| Formula | Symmetry | System | Method | Remark | Result | measured |
|---|---|---|---|---|---|---|
| MgCl2 | Pmma | - | TPSS | doubtful | hole effective mass m_h* harmonically averaged over directions 1.335 m_e | - |
| C | C2/m | V_C[0] (site 1 of 2), 36-site supercell, all Δμ = 0 relative to the elemental phases | AIREBO (force field) | doubtful: it includes the strain energy of another functional's geometry | formation energy E_f 7.72 eV | - |
| Ge₂BiSbTe₅(010) surface | Cm | slab thickness = 9.2 Å | PBE | - | VBM depth below vacuum 4.61 eV | - |
| AlGaS3 | R3c | - | HSEsol | - | calculated band gap E_g 2.55 eV | - |
| TiCsF₃ | Pm3̄m | V_Cs[0], 40-site supercell, all Δμ = 0 relative to the elemental phases | vdW-DF-cx | doubtful: it includes the strain energy of another functional's geometry | formation energy E_f 1.28 eV | - |
| MoCrW₂O₁₂ | P4 | - | SevenNet-l3i5 (machine-learned potential) | - | highest phonon frequency at q = 0 for the cell used in the calculation 1056 cm⁻¹ | - |
| Na2ClF | P4/mmm | (110) surface, 5.3 Å film | PBE | - | surface energy σ 0.08 J/m2 | - |
| NbSiC2 | P63mc | (11-20) surface, 6.4 Å film | LDA | - | calculated band gap E_g 0.00 eV | - |
| orthorhombic GeSe | - | 2D sheet, 4-layer | HSE06@PBE | - | VBM depth below vacuum 4.79 eV | GeSe (orthorhombic (GeS-type, Pnma)): ionisation energy = 5.47 eV (photoemission) |
| BaCo2As2 | I4/mmm | (101) surface, 11.1 Å film | CHGNet 0.3.0 (machine-learned potential) | - | surface energy σ 0.59 J/m2 | - |
| rock-salt AgCl | - | Cs_Ag, substitution level 1/16 | TPSS | doubtful: it includes the strain energy of another functional's geometry | ΔE_sub -3.29 eV | - |
| Te₅Se | C2 | - | rVV10 | - | B_0 28 GPa | - |
| Zn₂MgS₂Se(112̄0) surface | P3m1 | slab thickness = 4.0 Å | HSE06@PBE | - | VBM depth below vacuum 6.90 eV | - |
| Ti3HfCN3 | R3m | neutral Ti-on-Hf antisite, 32-atom cell | optB86b-vdW | - | electronic density of states near the Fermi level (within about 0.4 eV) 0.376 states/eV per atom | - |
| rutile GeO₂(100) surface | - | slab thickness = 6.7 Å | RPBE | - | EA 6.27 eV | - |
| InTlP₂ | Cm | Ge_In, biaxially strained by -2% in the (112̄0) plane ({110} in cubic notation), substituted fraction 1/9 | r²SCAN | - | ΔE_sub 1.37 eV | - |